A neutral S monovacancy in Li₄Sr₃Mg₂Sb₂S₄ (space group P-3m1, no. 164) (S-rich chemical potentials) was studied in r²SCAN+rVV10, where its defect formation energy equals 5.18 eV.
La2TbAu2As4 (space group C2/m) (no spin) was studied in r2SCAN, where its E_form equals -1.20 eV atom⁻¹.
NaLiGe₂N₂ (space group P6₃/mmc, no. 194) was studied in r²SCAN+rVV10, where its magnetization M equals 0.00 μB per atom.
SnGeSi8 (space group I-4) was studied in HSE06, where its calculated smallest direct band-gap energy E_g,dir equals 1.77 eV and its calculated band gap with SOC equals 1.07 eV.
FeTi2O5 (space group Cmcm) was studied in r2SCAN, where its mass density equals 4.20 g cm⁻³, its ΔE vs. competing phases equals 17 meV/atom and its cohesive energy per atom equals 6.37 eV atom⁻¹.
Ba7CaAl12GeO24 (space group R3m) was studied in r2SCAN, where its magnetization M equals 0.00 μB per atom.
Within r2SCAN, Tl₆WO₁₂ (space group R-3, no. 148) is found to have a calculated band gap of 0.53 eV.
CaZn(SO4)2 (space group C2/m) (site: Zn) was studied in an estimate of Ce³⁺'s light (r²SCAN+U ΔSCF and a learned potential's force constants, scaled to measurement), where its est. Ce(III) 5d-to-4f transition energy in emission equals 3.84 eV.
HgTe2 (space group P3221) was studied in r²SCAN+rVV10, where its V/N equals 32.2 Å^3/atom.
Within r2SCAN, germanium(IV) oxide (space group C2/m, no. 12) is found to have a V/N of 11.0 Å^3/atom. In the lab, GeO2 (P42/mnm) shows a volume of 9.26 Å³/atom (diffraction).
TiTaNbMo₂Tc₂ (space group R3m, no. 160) was studied in r2SCAN, where its elastic shear modulus equals 116 GPa and its modulus of elasticity in tension equals 299 GPa.
Within r2SCAN, the (100) facet of Ni₁₁Pt₂₀Cu₄Au₄Zn₃ (space group Cmmm, no. 65) (slab: large) is found to have a ΔE_ads(OOH) at the r²SCAN level of 4.42 eV.
La₃NTe₃ (space group Cmce, no. 64) was studied in r²SCAN+rVV10, where its E_form equals -1.91 eV atom⁻¹.
Within r2SCAN, Th₆RuSb₂ (space group P-62m, no. 189) is found to have a V/N of 28.9 Å^3/atom.
Within r²SCANh, HfAl₄C₄ (space group P-3m1, no. 164) is found to have a magnetization M of 0.00 μB per atom.
Within HSE06, hexagonal tungsten silicide is found to have a calculated smallest direct band-gap energy E_g,dir of 1.15 eV.
AgS (space group Pnnm) was studied in HSE06, where its calculated band gap equals 1.39 eV.
Within G0W0 from r²SCAN, inverse spinel magnesium aluminium oxide (space group P4₁22, no. 91) is found to have a calculated lowest direct G₀W₀ quasiparticle gap including SOC of 8.70 eV and a calculated offset of the smallest direct gap above the band gap in G0W0 with SOC of 0.00 eV.
Within r2SCAN, TiRe3N6 (space group P63/mcm) is found to have a mass density of 10.71 g cm⁻³, a ΔE vs. competing phases of -12 meV/atom, a cohesive energy per atom of 6.06 eV atom⁻¹ and a N(E_F) of 0.38 per eV per atom.
Within r2SCAN, the (110) facet of RhTiVO₆ (space group P4₂nm, no. 102) is found to have a molecular CH₄ adsorption energy (DFT, r2SCAN) of -0.43 eV.
Within r2SCAN, Ta₈Ni₃Al₁₃ (space group R-3m, no. 166) is found to have an incompressibility of 179 GPa.
NaBi₃O₃SICl (space group Pmma, no. 51) was studied in HSE06, where its calculated band gap equals 0.00 eV.
ordered In₁.₅Al₀.₅F₃ (space group Immm, no. 71) was studied in HSEsol, where its magnetization M equals 0.00 μB per atom.
sodium indate (space group R-3m, no. 166) was studied in r2SCAN, where its high-frequency dielectric constant ε_∞ (r2SCAN) equals 3.57.